Q: What does HSE06 give for Tl₂Co(H₂P₂O₇)₂·2H₂O in P1̄?
A: The calculated lowest direct bandgap is 5.05 eV and the bandgap calculated with spin–orbit coupling (SOC) is 5.03 eV.

Q: What does HSE06 give for Ag₃VCl₂F₆ in C2/m?
A: The calculated lowest direct bandgap is 1.26 eV and the bandgap calculated with spin–orbit coupling (SOC) is 1.22 eV.

Q: What does r2SCAN+rVV10 give for Au₃NbTe₂Se₂ in Cmm2?
A: The bulk modulus B is 36 GPa.

Task: estimate the GW (G0W0 from r2SCAN) result for RbCu2VS4 in Ama2.
Answer: calculated lowest direct bandgap 2.09 eV, quasiparticle renormalization factor Z at the VBM 0.70, quasi-particle pole strength at the conduction band bottom 0.68, bandgap calculated with spin–orbit coupling (SOC) 2.01 eV and calculated lowest direct bandgap including spin-orbit interaction 2.08 eV
Experimentally, it has a band gap of 1.45 eV (optical measurement).